Measurements on AlPS4 (P222) find a volume of 23.99 Å³/atom (diffraction). aluminium thiophosphate (space group C2/m, monoclinic) was studied in rVV10, where its volume per atom equals 20.8 A^3/atom.
Na$_2$CdBr$_3$Cl (space group Amm2, orthorhombic) was studied in PBEsol, where its volume per atom equals 28.1 A^3/atom.
Within PET-MAD-S 1.6 (machine-learned potential), Ra$_2$GeO$_4$ (space group I4/mmm, tetragonal) is found to have a volume per atom of 16.0 A^3/atom.
Within r²SCAN, Sr2ScCuO6 (space group Fm-3m) is found to have a volume per atom of 12.1 A^3/atom.
Ge$_2$SeO$_3$ (space group P2$_1$, monoclinic) was studied in HSE06, where its volume per atom equals 18.9 A^3/atom.
RbGaPH (space group P3m1, trigonal) was studied in PBEsol, where its volume per atom equals 20.9 A^3/atom.
Ag$_5$Sn (space group R32, rhombohedral) was studied in r²SCAN, where its volume per atom equals 18.2 A^3/atom.
Within PBEsol, Al$_2$B$_3$P$_4$As (space group R3m, rhombohedral) is found to have a volume per atom of 15.3 A^3/atom.
Within MACE-MPA-0 (machine-learned potential), PtGeTe (space group Pca2$_1$, orthorhombic) is found to have a volume per atom of 21.2 A^3/atom.
Within r2SCAN+D3(BJ), Al3B5N5P3 (space group Cm) is found to have a volume per atom of 10.8 A^3/atom.
Sc$_4$RuCu$_2$Ga (space group R$\bar{3}$m, rhombohedral) was studied in r²SCAN, where its volume per atom equals 17.2 A^3/atom.
Within r²SCAN, MgSc$_3$In$_2$ (space group P4/mmm, tetragonal) is found to have a volume per atom of 22.4 A^3/atom.
MoPd$_8$ (space group I4/mmm, tetragonal) was studied in PET-OMAD-S (machine-learned potential), where its volume per atom equals 14.5 A^3/atom.
Measurements on TaS2 (Fmm2) find a volume of 35.06 Å³/atom (diffraction). Within HSE06, tantalum disulphide (space group P4$_2$/mnm, tetragonal) is found to have a volume per atom of 20.0 A^3/atom.
Within r2SCAN+SOC, MgYAgAu (space group I4/mmm) is found to have a volume per atom of 20.5 A^3/atom.
TaV$_2$N (space group C2/m, monoclinic) was studied in PBEsol, where its volume per atom equals 12.1 A^3/atom.
PtPdTe$_3$S (space group P3m1, trigonal) was studied in r2SCAN+D3(BJ), where its volume per atom equals 22.5 A^3/atom.
Experimentally, LiTa3O8 (C2/c) has a volume of 11.41 Å³/atom (diffraction). Within vdW-DF-cx, LiTa3O8 (space group P21/c) is found to have a volume per atom of 11.4 A^3/atom.
Within r2SCAN+D3(BJ), TaNbPdS6 (space group Cm) is found to have a volume per atom of 19.3 A^3/atom.
Nb$_2$Ru$_3$ (space group I4/mmm, tetragonal) was studied in PBEsol, where its volume per atom equals 15.3 A^3/atom.
Within SevenNet-l3i5 (machine-learned potential), Zr$_2$Ni$_2$Li (space group P4/mbm, tetragonal) is found to have a volume per atom of 16.7 A^3/atom.
In the lab, SiC (P63mc) shows a volume of 10.34 Å³/atom (diffraction). 2H-carborundum was studied in GFN1-xTB (tight binding), where its volume per atom equals 11.3 A^3/atom.
Within PET-OMat-S (machine-learned potential), MgHf$_2$In (space group P4/mmm, tetragonal) is found to have a volume per atom of 21.4 A^3/atom.
AuCuF$_6$ (space group P2$_1$/c, monoclinic) was studied in PBEsol, where its volume per atom equals 14.2 A^3/atom.